Simulation summary

compound & symmetry & theory & result & measured \\
\hline
MnIn$_{2}$F$_{6}$ & No. 2 & DFT-HSE06 & computed band gap 3.55 eV & - \\
La$_{2}$CoAu & No. 166 & DFT-r2SCAN & quadrupole coupling size (Co) 10.4 MHz; highest NQR line (Co) 2.23 MHz & - \\
NaAgInCl$_{6}$ & No. 149 & r2SCAN+rVV10 & plasma frequency 0.91 eV; rms Fermi velocity 1.07 ×10⁵ m/s; resistivity times mean free path 66.9 ×10⁻¹⁶ Ω m²; lowest plasma frequency 0.83 eV; highest plasma frequency 1.06 eV; resistivity times mean free path along best axis 49.0 ×10⁻¹⁶ Ω m² & - \\
NiFeSe2 & P-4m2 & r2SCAN+rVV10 & electrons per atom (filled shells, Ni 3d) 8.8; band centre from the Fermi level (filled shells, Ni 3d) -1.99 eV; electrons per atom (filled shells, Fe 3d) 6.5; band centre from the Fermi level (filled shells, Fe 3d) -3.35 eV; electrons per atom (filled shells, Se 4p) 4.6; band centre from the Fermi level (filled shells, Se 4p) -3.83 eV & - \\
MgTiPt$_{2}$ & No. 123 & DFT-r2SCAN & elastic constant (C11) 296 GPa; elastic constant (C12) 75.2 GPa; elastic constant (C13) 117 GPa; elastic constant (C33) 244 GPa; elastic constant (C44) 99.2 GPa; elastic constant (C66) 61.3 GPa & - \\
apatite-type Sr$_{5}$(PO$_{4}$)$_{3}$Cl & - & DFT-HSE06 & computed band gap 6.92 eV & - \\
NiTi(PO$_{4}$)$_{2}$ & No. 11 & DFT-HSE06 & sizes of the largest moments within atomic spheres (Ni) 1.72 μB & - \\
HoScO2Se & P21/m & DFT-r2SCAN & mean electron effective mass 0.80 m_e & - \\
Ca4Pt & I41/amd & DFT-r2SCAN & plasma frequency 2.72 eV; rms Fermi velocity 4.15 ×10⁵ m/s; resistivity times mean free path 29.1 ×10⁻¹⁶ Ω m²; lowest plasma frequency 2.70 eV; highest plasma frequency 2.76 eV; resistivity times mean free path along best axis 27.7 ×10⁻¹⁶ Ω m² & - \\
Y$_{6}$MgSi$_{2}$S$_{14}$ & No. 143 & DFT-r2SCAN & gap slope with pressure -39.3 meV/GPa; computed gap slope with log volume 2.82 eV; computed least direct gap slope with log volume 2.03 eV; hydrostatic bulk modulus 71.8 GPa & - \\
Sm$_{5}$As$_{2}$O$_{10}$Cl & No. 12 & DFT-r2SCAN & nearest neighbours (As–O) 1.76 Å; nearest neighbours (Sm–O) 2.26 Å; nearest neighbours (As–Cl) 3.18 Å & - \\
PdPtBi$_{4}$ & No. 14 & r2SCAN+rVV10 & nearest neighbours (Pd–Bi) 2.77 Å; nearest neighbours (Pt–Bi) 2.78 Å & - \\
Sc$_{2}$Co & No. 140 & DFT-r2SCAN & volume 18.7 Å³/atom & volume = 19.04 Å³/atom (diffraction) \\
Zr2Te4O11Cl2 & P-1 & r2SCAN+rVV10 & shear modulus 28.1 GPa; Young's modulus 68.2 GPa; Poisson ratio 0.21; density 4.89 g/cm³; hydrostatic bulk modulus 31.1 GPa; universal anisotropy index 1.9 & - \\
Ra$_{2}$YNbO$_{6}$ & No. 225 & DFT-r2SCAN & nearest neighbours (Nb–O) 2.01 Å; nearest neighbours (Y–O) 2.26 Å; nearest neighbours (Ra–O) 3.02 Å & - \\
MnHfTiO$_{6}$ & No. 102 & r2SCAN+U & gap slope with pressure 23.1 meV/GPa; computed gap slope with log volume -5.28 eV; computed least direct gap slope with log volume -5.28 eV; log moment slope with log volume 0.57; hydrostatic bulk modulus 229 GPa & - \\